MnNH·NH3 (space group P21/c, #14) / r2SCAN+U+rVV10 / volume per atom: 9.3 Å³/atom; vs experiment: MnH4N2 (I41/acd): volume = 9.42 Å³/atom (diffraction)
GdSbO3 (space group Pnma, #62) / HSE06 hybrid DFT / computed electronic band gap: 1.52 eV
In3AsS6 (space group R-3, #148) / r2SCAN+rVV10 / mass per unit volume: 4.64 g/cm³ / E_hull (compound itself excluded from the hull): 26 meV per atom / cohesive energy: 3.54 eV per atom
V3BC2 (space group C2, #5), temperature: 1600 / PET-MAD / CTE anisotropy Δα (max − min over a, b and c) between 300 K and 1600 K, from MD using a universal MLIP: 1.6 ppm/K
dirhodium trisulfide (space group Pbcn, #60), (100)-oriented surface / r2SCAN meta-GGA / surface formation energy: 0.83 J/m²
TiV5Ga2 (space group P-4m2, #115) / r2SCAN meta-GGA (remark: the magnetic order is undecided) / highest magnetic moment on any atom: 1.41 Bohr magnetons / magnetic polarization J: 0.15 T / absolute value of the spin polarization at EF: 13 % / energy of the lowest non-ferromagnetic order relative to the ferromagnetic state: -35 meV per magnetic atom
TaOsAs (space group F-43m, #216) / r2SCAN meta-GGA / mass per unit volume: 13.81 g/cm³ / E_hull (compound itself excluded from the hull): 68 meV per atom / cohesive energy: 6.67 eV per atom / D(EF): 0.01 per eV per atom
YNiNbO5 (space group P1, #1) / r2SCAN+U / highest magnetic moment on any atom: 1.65 Bohr magnetons / magnetic polarization J: 0.00 T / energy of the lowest non-ferromagnetic order relative to the ferromagnetic state: -46 meV per magnetic atom
Cu9Si12CO32F6 (space group P-1, #2) / r2SCAN+U+rVV10 (remark: the magnetic order is undecided) / magnetization M: 0.15 μB per atom
HoGaAl (space group Cmcm, #63), NSP calculation / r2SCAN meta-GGA / volume per atom: 20.2 Å³/atom
strontium dioxide (space group Immm, #71) / r2SCAN meta-GGA / formation energy from the elements: -2.08 eV per atom; vs experiment: SrO2 (I4/mmm): formation enthalpy = -153.6 kcal/mol (298 K)
Fe2PdS4 (space group R-3m, #166) / r2SCAN+rVV10 / formation energy from the elements: -0.33 eV per atom
Ni18GaO38 (space group R-3, #148) / r2SCAN meta-GGA (remark: the magnetic order is undecided) / magnetization M: 0.02 μB per atom
Sr7LaSc2V6O24 (space group C2/m, #12), double counting: following, bands: r2scan, kelvin: 600 / r2SCAN+DMFT at 600 K, paramagnetic / paramagnetic DMFT band gap: 0.0 eV / DMFT long-time local moment along one axis in the paramagnetic state, maximum over sites: 1.02 Bohr magnetons / maximum instantaneous local moment along a single axis (DMFT): 1.65 Bohr magnetons
WCo2Pt (space group I-4m2, #119) / r2SCAN meta-GGA / highest magnetic moment on any atom: 1.67 Bohr magnetons / magnetic polarization J: 0.58 T / absolute value of the spin polarization at EF: 32 % / energy of the lowest non-ferromagnetic order relative to the ferromagnetic state: 8 meV per magnetic atom
MgTcB4 (space group Cmmm, #65) / r2SCAN meta-GGA / K0: 215 GPa